Calculated properties

According to PBE, cubic bismuth iron oxide (remark: doubtful: it includes the strain energy of another functional's geometry) has a formation energy of -1.1 eV/atom.

At the PET-OMat-S+D3(BJ) (machine-learned potential) level, ordered Ga0.8Al0.2P in Cm shows a formation energy of -0.4 eV/atom.

At the PBEsol level, Fe3Al3Se4O4 in R3m shows a magnetic moment of 0.7 μB/atom.

According to PBE, Nb3Rh3Co2 in Pbam has a lattice constant a of 5.493 Å, a lattice constant b of 10.97 Å and a lattice constant c of 3.904 Å.

According to PBEsol, HfZr2Ti3N6 in C2/m (-1% biaxial strain in the (001) plane) has a density of states within about 0.4 eV of the Fermi level of 0.408 states/eV per atom, an energy relative to the unstrained cell of 4.118 meV/atom and a mean in-plane stress, positive in tension of -6.021 GPa.

At the Stillinger-Weber (force field) level, Cd2HgS2Se in P3m1 shows an elastic constant C44 of 28.72 GPa.

At the PBE level, C15 ZrW2 (-1.2% biaxial strain in the (001) plane) shows a lowest optical phonon at the zone centre (negative if imaginary) of 133.4 cm⁻¹.

According to EAM (force field), CoFePt3Ni3 in P-4m2 has a volume of 12 Å³/atom.

According to PBE, L10 NiCu (-0.8% biaxial strain in the (001) plane) (remark: doubtful) has a density of states within about 0.2 eV of the Fermi level of 1.117 states/eV per atom.

At the WC level, EuAl2Si2 in P-3m1 (+1% uniaxial strain along [0001]) (remark: doubtful) shows a density of states within about 0.2 eV of the Fermi level of 0.552 states/eV per atom and a spin polarisation near the Fermi level of 73.03 %.

According to PBE, PbTiSe3 in Amm2 has a density of 5.811 g/cm³, a mean distance to the nearest neighbour of 2.498 Å, a lattice constant a of 4.860 Å, a lattice constant b of 7.178 Å, a lattice constant c of 8.060 Å and a mean distance from the Se site to its first shell of neighbours of 2.449 Å.

According to revPBE, ordered Cd0.5Zn0.5S in P3m1 (-2.4% biaxial strain in the (10-10) plane) has a computed band gap of 1.4 eV.

At the rigid-ion Morse (force field) level, ordered Ba0.5Ca0.5TiO3 in P4/mmm (+1.5% biaxial strain in the (001) plane) (remark: without LO-TO splitting) shows a highest zone-center phonon of 772 cm-1.

According to CHGNet 0.3.0 (machine-learned potential), rhombohedral neodymium oxide fluoride (-3% biaxial strain in the (0001) plane) has a volume of 15 Å³/atom. As measured, unstrained NdOF (R-3m) has a volume of 14.74 Å³/atom (diffraction).

According to LDA (VWN), CuPt-ordered In0.5Ga0.5As (+2% biaxial strain in the (0001) plane) (remark: doubtful: the gap is so narrow that the bands may be crossed or inverted) has a computed band gap of 0.1 eV. When In0.5Ga0.5As (alloy) is measured, the band gap is 0.8 eV (polycrystal, 100 K, direct, n = 5e16 to 2.5e18 cm-3, photoconductivity).

At the PET-OMat-S (machine-learned potential) level, Ba2ZnS3 in Pnma (-1% biaxial strain in the (001) plane) shows an energy relative to the unstrained cell of 1.343 meV/atom and a mean in-plane stress, positive in tension of -0.796 GPa.

According to r2SCAN, Pb3ZrTi2O9 in P4mm (remark: doubtful: it relaxed to a cell whose proportions differ from the given one's by over 8%) has a computed band gap of 2.0 eV.

At the r2SCAN level, Li2LaSn in Fm-3m shows a computed band gap of 0.0 eV.

At the r2SCAN level, Ga5B2N7 in R3m shows a volume of 10 Å³/atom.

At the PBEsol level, CSiO4 in P21 (remark: without LO-TO splitting) shows a highest zone-center phonon of 1221 cm-1.

According to PBE, β-lithium aluminide in Fd-3m has a density of states within about 0.2 eV of the Fermi level of 0.179 states/eV per atom and a mean Fermi velocity of 5.535 10⁵ m/s.

According to MACE-MPA-0 (machine-learned potential), Ga4PbSi in R3m has a lowest optical phonon at the zone centre (negative if imaginary) of 34.47 cm⁻¹.

According to HSE06@PBE, LaYTa2O8 in P2 (+3% shear strain between [010] and [100]) has a computed band gap of 5.9 eV.

At the PBEsol level, Cu4InBi in F-43m shows a formation energy of 0.1 eV/atom.